First-principles data

Ti₄C₂AsS (P6̄m2) by r²SCAN → mean Bader basin volume (Ti) 8.8 Å³, mean Bader basin volume (C) 13.7 Å³, mean Bader basin volume (As) 21.1 Å³, mean Bader basin volume (S) 19.1 Å³
NaIn2PuBr6 (R3) by r2SCAN+U → sizes of spin moments (with spin-orbit coupling, Pu) 4.64 μB, net spin moment (with spin-orbit coupling) 4.86 μB per formula unit
Zr₅Sn₃ (P6₃/mcm), 119Sn nuclear gamma resonance (NGR) spectrum by r²SCAN → isomer shift against CaSnO3 or SnO2 (Sn) 1.67 mm/s, quadrupole splitting (Sn) -0.99 mm/s, field gradient Vzz (Sn) 10.8 ×10²¹ V/m², field gradient's asymmetry (Sn) 0.83
AcMgPtZn2 (Imm2) by r²SCAN → permittivity at 633 nm (ε1) -12, permittivity at 633 nm (ε2) 10
Zr₂CrB₆ (P6/mmm) by r²SCAN → nearest neighbours (B–B) 1.76 Å, nearest neighbours (Cr–B) 2.46 Å, nearest neighbours (Zr–B) 2.50 Å
ScZr₂In₃ (Cmmm) by r²SCAN (remark: metallic, and in good metals electrons carry most of the heat) → bulk over shear modulus 1.72, longitudinal sound speed 4.70 km/s, transverse sound speed 2.69 km/s, mean sound speed 2.99 km/s, Debye temperature 317 K, minimum lattice thermal conductivity 0.71 W/(m K)
RbEr(SeO₃)Cl₂ (P2₁/c) by r²SCAN → shear modulus 14.5 GPa, Young's modulus 37.4 GPa, Poisson ratio 0.29, density 3.95 g/cm³, hydrostatic bulk modulus 24.3 GPa, universal anisotropy index 4.6
C₈H₇NO₆ (P2₁/m) by r2SCAN+rVV10 → hole mass (along b) 33 m_e, hole mass (at 18° from [10−1]) 40 m_e
Fe₂OBr₂ (Fddd) by r2SCAN+U → distance to the next valence band of its spin 0.00 eV
Na₂Zr₄(AsO₄)₃(PO₄)₃ (R32) by r²SCAN → nearest neighbours (P–O) 1.54 Å, nearest neighbours (As–O) 1.67 Å, nearest neighbours (Zr–O) 2.04 Å, nearest neighbours (Na–O) 2.46 Å
Sr2ScPt4Zn3 (P-4m2) by r²SCAN → volume 20.1 Å³ per atom
DyBiBr6 (C2) by r2SCAN+rVV10 shifted to the HSE06 gap → refractive index at 589 nm (perpendicular to the ab plane) 2.12, refractive index at 589 nm (along a) 2.18, refractive index at 589 nm (along b) 2.19
Ba₂Au₇In (P4̄m2) by r²SCAN → volume 24.8 Å³ per atom
Ag9In4 (P-43m) by r²SCAN → permittivity at 633 nm (ε1) -24, permittivity at 633 nm (ε2) 19
Rb₃RhF₇ (Cm) by HSE → calculated band gap 2.33 eV
Pt6GaAl (P4/mmm) by r²SCAN → elastic constant (C11) 338 GPa, elastic constant (C12) 197 GPa, elastic constant (C13) 196 GPa, elastic constant (C33) 338 GPa, elastic constant (C44) 107 GPa, elastic constant (C66) 111 GPa
Ni₂Rh₄IrPt (P4/mmm) by r²SCAN → bulk modulus 253 GPa
YMg6Ag6 (Immm) by r²SCAN → absorption of a small sphere in water (400 to 700 nm) 27 μm²/μm³, absorption of a small sphere in water (700 to 1350 nm) 2.2 μm²/μm³
Pd₅Cu₂Ag₂ (P1̄) by r²SCAN → permittivity at 633 nm (ε1) -8.7, permittivity at 633 nm (ε2) 18
InSiTe₃ (P3̄1m) by r2SCAN+rVV10 → shear modulus 15.9 GPa, Young's modulus 39.9 GPa, Poisson ratio 0.26, density 5.58 g/cm³, hydrostatic bulk modulus 23.0 GPa, universal anisotropy index 2.5
Y5Co2Zn (I4/mcm) by r²SCAN → elastic constant (C11) 66.9 GPa, elastic constant (C12) 52.0 GPa, elastic constant (C13) 45.2 GPa, elastic constant (C33) 58.2 GPa, elastic constant (C44) 24.6 GPa, elastic constant (C66) 22.5 GPa
YIn2Sn (P4/mmm) by r²SCAN → reflectance (450 nm) 70 %, reflectance (550 nm) 70 %, reflectance (633 nm) 69 %, reflectance (650 nm) 68 %
C9H10Cl2CuN2 (P-1) by r2SCAN+rVV10 → volume 11.0 Å³ per atom; vs expt.: volume 12.22 Å³/atom (298 K, diffraction)
K₅InO₄ (Pmmn) by HSE → calculated band gap 3.24 eV